PBE run on Mo2RuCoSi2 (Pmmm, #47), +2.4% biaxial strain in the (001) plane finished: longest distance from Si to its first shell of neighbours = 2.948 Å, strain normal to the (001) plane = -2.333 %
MACE-MPA-0+D3(BJ) (machine-learned potential) run on MgZnO2 (P3m1) finished: energy relative to the P-6m2 structure = -11.93 meV/atom
revPBE+D3(BJ) run on B1 indium monoarsenide finished: density of states within about 0.2 eV of the Fermi level = 0.566 states/eV per atom, mean Fermi velocity = 8.148 10⁵ m/s
LDA run on SiSn (P3m1, #156) (remark: doubtful: the gap is so narrow that the bands may be crossed or inverted) finished: calculated smallest direct gap = 0.093 eV
PBEsol run on VMnAg5 (Cm, #8) (remark: not the ground state) finished: lattice constant a = 9.028 Å, lattice constant b = 3.938 Å, lattice constant c = 6.376 Å, density = 9.528 g/cm³, mean distance to the nearest neighbour = 2.799 Å, β of the conventional cell = 97.19 °
optB88-vdW run on Sn8S3Se3Te2 (Pm, #6), -3% uniaxial strain along [100] finished: energy relative to the unstrained cell = 1.478 meV/atom, uniaxial stress, positive in tension = -0.527 GPa
PBE run on NaLiTaNbO6 (R3), -0.75% biaxial strain in the (0001) plane finished: hole mass (harmonic mean over directions) = 2.404 m_e
LDA run on Na2FBr (P4/mmm) finished: formation energy = -2.24 eV/atom
PBEsol run on NbZr2Te6 (C2/m, #12) finished: volume = 27.2 Å³/atom
PBEsol run on YAuO3 (R32, #155) finished: density of states within about 0.2 eV of the Fermi level = 0.837 states/eV per atom
EAM (force field) run on Fe2Co3Ni3 (Fmmm, #69) finished: volume = 11.2 Å³/atom
WC run on Ti2SiGe (Pmmm, #47) finished: density of states within about 0.2 eV of the Fermi level = 0.578 states/eV per atom, mean Fermi velocity = 3.841 10⁵ m/s
rVV10 run on hexagonal boron nitride, +1.5% uniaxial strain along [1-100] finished: lattice constant a = 2.546 Å, lattice constant c = 6.662 Å, density = 2.225 g/cm³, mean distance to the nearest neighbour = 1.459 Å, shortest distance from B to its first shell of neighbours = 1.459 Å, longest distance from B to its first shell of neighbours = 1.472 Å; vs measured: unstrained BN (hexagonal (h-BN), P63/mmc): a = 2.5, c = 6.66 Å; unstrained BN (hexagonal, P63/mmc): density = 2.3 g/cm³ (theoretical full density)
r²SCAN run on Ti6CN5 (P2/m), +3% uniaxial strain along [010] finished: longest distance from N to its first shell of neighbours = 2.177 Å, mean transverse strain = -0.649 %
r²SCAN run on Cs2NaBiI6 (Fm-3m, #225) finished: calculated smallest direct gap = 2.838 eV
PBE run on SiGe (Pmma, #51), -3% biaxial strain in the (010) plane, other dimensions held (remark: without LO-TO splitting) finished: highest zone-center phonon frequency = 513 cm-1; vs measured: Si0.5Ge0.5 (diamond-type random alloy, Fd-3m): highest zone-centre phonon = 490 cm⁻¹ (film, 300 K, Raman scattering)
r²SCAN run on LiPd2Tl (I4/mmm, #139) (remark: doubtful: it includes the strain energy of another functional's geometry) finished: formation energy = -0.42 eV/atom
PBE+D3(BJ) run on HfSSe (P3m1, #156), at 2 GPa finished: calculated smallest direct gap = 1.461 eV
HSE06 run on vanadium oxymonochloride, 2D sheet, +1% biaxial strain in its plane finished: net magnetic moment = 0.67 μB/atom
PBE run on wurtzite aluminium nitride (P63mc, #186), +1.6% uniaxial strain along [11-20] finished: energy relative to the unstrained cell = 2.615 meV/atom, uniaxial stress, positive in tension = 4.840 GPa
PBE run on smithsonite (ZnCO3) (R-3c) finished: hole mass (harmonic mean over directions) = 1.760 m_e
GFN1-xTB (tight binding) run on bulk Janus 3R-MoSSe (remark: doubtful: it relaxed to a cell whose proportions differ from the given one's by over 8%; without LO-TO splitting) finished: highest zone-center phonon frequency = 364 cm-1; vs measured: MoSSe (Janus 2H-type monolayer, P3m1): highest zone-centre phonon = 444 cm⁻¹ (monolayer, 10 K, Raman)
r2SCAN+D3(BJ) run on TaWS2Se2 (P-6m2, #187) finished: formation energy = -0.94 eV/atom
revTPSS run on TiW3 (R-3m, #166) finished: density of states within about 0.2 eV of the Fermi level = 0.857 states/eV per atom, mean Fermi velocity = 4.796 10⁵ m/s